compound, space group, method, V/N [Å³ per atom], lab value
CaEu3Cl4F4, P4mm, DFT-r2SCAN, 19, -
RbTiBr3, Cmcm, r2SCAN+rVV10, 30, -
copper(II) tetracyanonickelate, Cmmm, DFT-r2SCAN, 17, -
Er3Rh5Zn2, R-3m, DFT-r2SCAN, 17, -
Ba2MgGe2, P4/mbm, DFT-PBE, 31, -
Co12Zn4C3, P4/mmm, DFT-r2SCAN, 11, -
ThSn2, Cmcm, DFT-r2SCAN, 29, volume 27.79 Å³/atom (diffraction)
dicopper hydroxide phosphate, Pnnm, DFT-r2SCAN, 11, "volume 11.02 Å³/atom (180 K, diffraction)"